First-principles data

According to rigid-ion Morse (force field), Mg4GeSiO8 (P3m1) has a VRH shear modulus G of 49.31 GPa, a Young's modulus (Voigt–Reuss–Hill average) of 128.6 GPa, a C11 of 145.7 GPa, a C12 of 80.88 GPa, a C13 of 64.83 GPa and a C33 of 311.9 GPa.
According to MACE-MPA-0 (machine-learned potential), rhombohedral AsNaS<sub>2</sub> (R-3m, No. 166) (at 4.5 GPa) has an atomic volume of 19.1 Å3/atom. As measured, AsNaS2 (P21/c) at ambient pressure has a volume of 23.00 Å³/atom (diffraction).
According to DFT-PBE, NiCu2 (I4/mmm) (+0.8% biaxial strain in the (001) plane) has an atomic volume of 11.6 Å3/atom.
According to PBE+D3(BJ), trigonal Nb<sub>2</sub>SSe<sub>7</sub>W<sub>2</sub> (P3m1, No. 156) has a computed bandgap of 0.00 eV.
According to SevenNet-0 (machine-learned potential), monoclinic As<sub>3</sub>Mo<sub>4</sub>P<sub>2</sub>W (Cm, No. 8) (+1% biaxial strain in the (010) plane) has an atomic volume of 16.1 Å3/atom.
According to MACE-MPA-0 (machine-learned potential), trigonal InO<sub>4</sub>Sb (P3<sub>1</sub>21, No. 152) has a formation enthalpy of -1.39 eV/atom.
According to PBE0, orthorhombic O<sub>4</sub>TiZr (Cmmm, No. 65) (+3% uniaxial strain along [001]) has a computed bandgap of 4.45 eV. As measured, unstrained O4TiZr (alloy, Pbcn) has a band gap of 3.65 eV (diffuse reflectance at room temperature).
At the DFT (LDA) level, Hf3Co3Ge2Si (P-62m) shows an average DOS within approximately ±0.2 eV of the Fermi level of 0.715 states/eV per atom.
According to GW (G₀W₀@PBE), trigonal As<sub>2</sub>O<sub>6</sub>Sr (P-31m, No. 162) has a computed bandgap of 5.43 eV.
At the DFT-PBE level, KAuO2 (Cmcm) (+2% uniaxial strain along [001]) shows an atomic volume of 20.8 Å3/atom. In the lab, unstrained KAuO2 (Pmmm) shows a volume of 15.75 Å³/atom (diffraction).
According to DFT-r2SCAN, monoclinic Ni<sub>4</sub>P<sub>4</sub>SrZr (C2/m, No. 12) (at 6 GPa) has an average DOS within approximately ±0.2 eV of the Fermi level of 0.298 states/eV per atom.
At the DFT-PBEsol level, HfTi3N4 (R-3m) shows a formation enthalpy of -1.94 eV/atom.
At the DFT-PBE level, NbAl5 (P-3m1) shows an atomic volume of 17.0 Å3/atom.
According to DFT-r2SCAN, monoclinic AlN<sub>2</sub>Sc (Cm, No. 8) (-0.5% biaxial strain in the (010) plane) has a lattice constant a of 17.45 Å, a unit-cell parameter b of 3.330 Å, a cell length c of 5.034 Å, a crystallographic density D<sub>x</sub> of 3.406 g/cm^3, a mean distance to the closest neighbouring atom of 1.931 Å and a d<sub>min</sub>(Al–first shell) of 1.850 Å.
At the DFT-PBE level, orthorhombic HgRbSe (Cmcm, No. 63) shows an average DOS within approximately ±0.2 eV of the Fermi level of 1.162 states/eV per atom.
At the PET-OMat-S (machine-learned potential) level, tetragonal SrTiO3 (I4/mcm) (+2% uniaxial strain along [001], other dimensions held) (remark: without LO-TO splitting) shows a highest optical phonon frequency at Γ of 768 cm-1. Experimentally, unstrained SrTiO3 (cubic perovskite, Pm-3m) has a highest zone-centre phonon of 544 cm⁻¹ (single crystal, 300 K, infrared ellipsometry).
According to DFT-PBEsol, L21 Cu<sub>2</sub>InLa has a lattice constant a of 6.775 Å, a crystallographic density D<sub>x</sub> of 8.134 g/cm^3, a mean distance to the closest neighbouring atom of 2.934 Å, a d<sub>min</sub>(In–first shell) of 2.934 Å and a first-shell In bond distance (max.) of 2.934 Å. Measurements on it find a = 6.845 Å (MnCu2Al type).
According to PET-OMat-S (machine-learned potential), Bi3AlGa2 (P63mc, #186) has a lowest ω<sub>opt</sub>(Γ) (< 0 if imaginary) of 19.30 cm-1.
According to DFT-HSE06, cubic As<sub>2</sub>O<sub>7</sub>Os<sub>2</sub> (Fd-3m, No. 227) has a computed bandgap of 0.26 eV.
According to PBE+U, monoclinic O<sub>6</sub>Ru<sub>2</sub>V (C2/c, No. 15) has a total magnetic moment per atom of 0.15 μB per atom.
At the PBE+D3(BJ) level, trigonal S<sub>3</sub>SeSnW (P3m1, No. 156) shows a formation enthalpy of -0.42 eV/atom.
At the GFN1-xTB (tight binding) level, hexagonal C<sub>7</sub>Ge (P-6m2, No. 187) (on the lattice of SiC7) shows a computed bandgap of 0.00 eV.
According to DFT-PBEsol, cubic FK (Fm-3m, No. 225) (+1.5% uniaxial strain along [111]) has a lowest ω<sub>opt</sub>(Γ) (< 0 if imaginary) of 179.9 cm-1, a relative permittivity ε<sub>r</sub> (electronic contribution, averaged over directions) of 2.016, an isotropically averaged refractive index n(λ → ∞) of 1.420 and a refractive index difference n<sub>e</sub> − n<sub>o</sub> of 0.004. Experiment gives unstrained FK (Fm-3m) an electronic permittivity of 1.85 and a refractive index of 1.357 (n infinity, electronic limit, no wavelength).
At the DFT (LDA) level, hexagonal B<sub>2</sub>NSb (P-6m2, No. 187) shows an atomic volume of 14.7 Å3/atom.
According to DFT-PBE, a sheet of AgBiP<sub>2</sub>Te<sub>6</sub> (remark: without LO-TO splitting) has a highest optical phonon frequency at Γ of 356 cm-1.
According to MACE-MPA-0 (machine-learned potential), orthorhombic Mn<sub>2</sub>P<sub>2</sub>PtRu (Pmn2<sub>1</sub>, No. 31) has a formation enthalpy of -0.51 eV/atom.
According to DFT-PBE, a sheet of MoSe<sub>4</sub>W (+1.5% uniaxial strain in its plane, at right angles to a shortest lattice vector) (remark: without LO-TO splitting) has a highest optical phonon frequency at Γ of 331 cm-1.
According to PBE+U, La8Ni2Cr2O17 (C2) has a formation enthalpy of -3.22 eV/atom.
At the DFT-PBEsol level, orthorhombic Ge<sub>2</sub>HfTi (Pmma, No. 51) (+3% biaxial strain in the (001) plane) (remark: doubtful) shows a strain energy of 17.59 meV atom⁻¹.
At the PBE+D3 level, T′-phase CuLa<sub>2</sub>O<sub>4</sub> (+1.5% uniaxial strain along [100]) (remark: doubtful) shows an average DOS within approximately ±0.2 eV of the Fermi level of 0.140 states/eV per atom.
According to MACE-MPA-0 (machine-learned potential), trigonal BiMn<sub>2</sub>SbSr (P3m1, No. 156) has a formation enthalpy of -0.15 eV/atom.
At the DFT-r2SCAN level, orthorhombic Ca<sub>2</sub>MgSi<sub>2</sub>Sr (Pmn2<sub>1</sub>, No. 31) (remark: doubtful: it includes the strain energy of another functional's geometry) shows a formation enthalpy of -0.40 eV/atom.